Computed values

Q: What does LDA give for BaNiCu2 (space group R3m, No. 160) (remark: doubtful: it includes the strain energy of another functional's geometry)?
A: The ΔE_f is 0.00 eV per atom.

Q: What does SG4 give for Mg2Pd10AlGa3 (space group Amm2)?
A: The V/N is 14.6 A^3/atom.

Task: estimate the HSE06 result for MgMnIn4Se5S3 (space group P1, No. 1).
Answer: largest local magnetic moment (spin contribution) 4.463 Bohr magnetons

Task: estimate the HSE06 result for a (110) film of LaNi3Zn2 (about 12 Å thick (on the ordered crystal's own axes), with Pt for the outermost Ni).
Answer: near-Fermi-level density of states (DOS, window half-width ≈ 0.2 eV) 0.383 states/eV per atom

Q: What does r2SCAN+rVV10 give for a neutral Sn vacancy (2-fold site) in Sn2Ge2STe3 (space group Pm) (32-atom cell)?
A: The maximum atomic displacement in the host lattice is 1.838 angstrom.

Q: What does PBEsol give for Li4Al2GaBSe8 (space group C2) (remark: doubtful: it relaxed to a cell whose proportions differ from the given one's by over 8%)?
A: The ΔE_f is -0.87 eV per atom.

Task: estimate the r2SCAN+D3(BJ)-ATM result for Ga substituting for Mo in A15 Mo3Al (space group Pm-3n) (1 in 24).
Answer: near-Fermi-level density of states (DOS, window half-width ≈ 0.4 eV) 0.478 states/eV per atom

Task: estimate the PBEsol result for NaSO4(0 0 1) (space group P-1, No. 2) (5.8 Å thin film).
Answer: calculated smallest direct gap 3.969 eV

Task: estimate the r2SCAN result for substitutional Ge on the Ga site (Ge_{Ga}) in GaNbO4 (gallium orthoniobate) (space group I-4, No. 82) (1 out of 4).
Answer: net magnetic moment of the simulation cell (spin only) 1 Bohr magnetons and largest local magnetic moment (spin contribution) 0.273 Bohr magnetons

Task: estimate the HISS result for substitutional Se on the Cl site (Se_{Cl}) in elpasolite caesium sodium bismuth chloride (1 out of 18).
Answer: calculated widest DOS gap near the Fermi level E_F 3.496 eV, net magnetic moment of the simulation cell (spin only) 1 Bohr magnetons and largest local magnetic moment (spin contribution) 0.762 Bohr magnetons
In experiments on undoped Cs2NaBiCl6 (Fm-3m), the optical gap is 3.1 eV (powder, diffuse reflectance).

Task: estimate the r2SCAN result for MnFe3Co2 (space group Cmmm).
Answer: calculated electronic band gap 0.00 eV

Q: What does HSE06 give for Zn substituting for Si (site 1 of 3) in orthorhombic BaSi2 (space group Pnma) (1 in 32)?
A: The calculated widest DOS gap near the Fermi level E_F is 1.010 eV and the calculated energy separation between the highest filled and lowest empty states is 1.010 eV.
Measurements on undoped BaSi2 (Pnma) find a band gap of 1.3 eV.

Task: estimate the r2SCAN-L result for IrPtTe6 (space group R-3, No. 148) (remark: doubtful: it includes the strain energy of another functional's geometry).
Answer: ΔE_f -0.18 eV per atom

Task: estimate the r2SCAN result for a slab model of the (100) surface of SrMnRhGe2 (~8 Å thick, outermost Mn replaced by Fe).
Answer: magnetic moment per atom 0.58 μB per atom

Q: What does EV93 give for Au6Ag2In(0 1 0) (space group C2/m, No. 12) (8.3 Å thin film) (remark: doubtful)?
A: The near-Fermi-level density of states (DOS, window half-width ≈ 0.2 eV) is 0.339 states/eV per atom.

Q: What does r2SCAN give for substitutional Cd on the Ag site (Cd_{Ag}) in Sc3AgIn2 (space group P-3m1, No. 164) (1 out of 6)?
A: The substitutional energy is -0.09 eV.

Q: What does HSE06 give for a neutral Ir-on-Ta antisite in ZrTa2Ir2Ga2 (space group R-3m) (28-atom cell)?
A: The near-Fermi-level density of states (DOS, window half-width ≈ 0.4 eV) is 0.302 states/eV per atom.

Q: What does r2SCAN+rVV10 give for NbPd(1 1 0) (space group P4/mmm, No. 123) (5.9 Å thin film)?
A: The vacuum work function is 4.39 eV.

Q: What does HSE06 give for YRh2PdGa4(11-20) (space group R-3m, No. 166) (4.2 Å thin film)?
A: The vacuum work function is 4.18 eV.

Q: What does N12 give for substitutional Sc on the W site (Sc_{W}) in ε-tungsten hemicarbide (1 out of 18)?
A: The substitutional energy is -1.22 eV.

Q: What does r2SCAN give for P substituting for C (site 1 of 8) in Zr3NbSi4C8 (space group Pm) (1 in 16)?
A: The unit-cell edge length a is 5.738 angstrom, the b lattice parameter is 3.281 angstrom, the lattice parameter c is 11.20 angstrom, the average distance from the dopant site to its 4 nearest neighbors is 2.305 angstrom and the change in cell volume per atom is 3.321 %.

Q: What does PBEsol give for In3Al2AsSb4 (space group C2) (remark: doubtful: the gap is so narrow that the bands may be inverted)?
A: The harmonic average of the effective mass of holes over crystal directions is 0.056 m0.

Q: What does PBEsol give for substitutional vanadium on the Cr site in LaCrFeP2 (space group I-4m2, No. 119) (1 out of 5)?
A: The unit-cell edge length a is 3.776 angstrom, the lattice parameter c is 11.30 angstrom, the average distance from the dopant site to its 4 nearest neighbors is 2.286 angstrom and the change in cell volume per atom is 0.515 %.

Task: estimate the r2SCAN result for Nb2Mo3N5 (space group P-6m2, No. 187).
Answer: near-Fermi-level density of states (DOS, window half-width ≈ 0.4 eV) 0.437 states/eV per atom

Task: estimate the HSE12s result for CaYPd6 (space group P-6m2, No. 187).
Answer: near-Fermi-level density of states (DOS, window half-width ≈ 0.4 eV) 0.254 states/eV per atom

Q: What does SevenNet-l3i5 (machine-learned potential) give for a neutral K vacancy in K2PdF4 (space group P4/mmm) (28-atom cell, from the pure elements)?
A: The defect formation energy is 3.69 eV.

Q: What does HSE06 give for a slab model of the (110) surface of LaYRuCu (~7 Å thick, outermost Cu replaced by Au)?
A: The calculated electronic band gap is 0.00 eV.

Q: What does PBEsol give for substitutional Pb on the Li site (Pb_{Li}) in LiMnO2 (lithium manganese dioxide) (space group Fddd, No. 70) (1 out of 8)?
A: The net magnetic moment of the simulation cell (spin only) is 1 Bohr magnetons.

Q: What does HSE06 give for Y2Ir3Ga (space group R-3m, No. 166)?
A: The near-Fermi-level density of states (DOS, window half-width ≈ 0.4 eV) is 0.444 states/eV per atom.

Q: What does PBEsol give for substitutional As on the Ge site (As_{Ge}) in Ni5Al2Ge (space group C2/m, No. 12) (1 out of 4)?
A: The near-Fermi-level density of states (DOS, window half-width ≈ 0.4 eV) is 0.571 states/eV per atom.

Q: What does PBEsol give for Hf3NbCN2 (space group Imm2, No. 44)?
A: The near-Fermi-level density of states (DOS, window half-width ≈ 0.2 eV) is 0.443 states/eV per atom.

Q: What does GFN1-xTB (tight binding) give for Pt4Se3S (space group Pm-3m)?
A: The V/N is 18.3 A^3/atom.